First-principles data

crystal  symmetry  system  theory  electronic permittivity  experiment
V2NaO5  Pmmn  at the r2SCAN+U geometry  r2SCAN+U with independent particles and G0W0's gap  5.76  electronic permittivity = 4.9 (single crystal, along a, 300 K, oscillator fit to infrared reflectivity)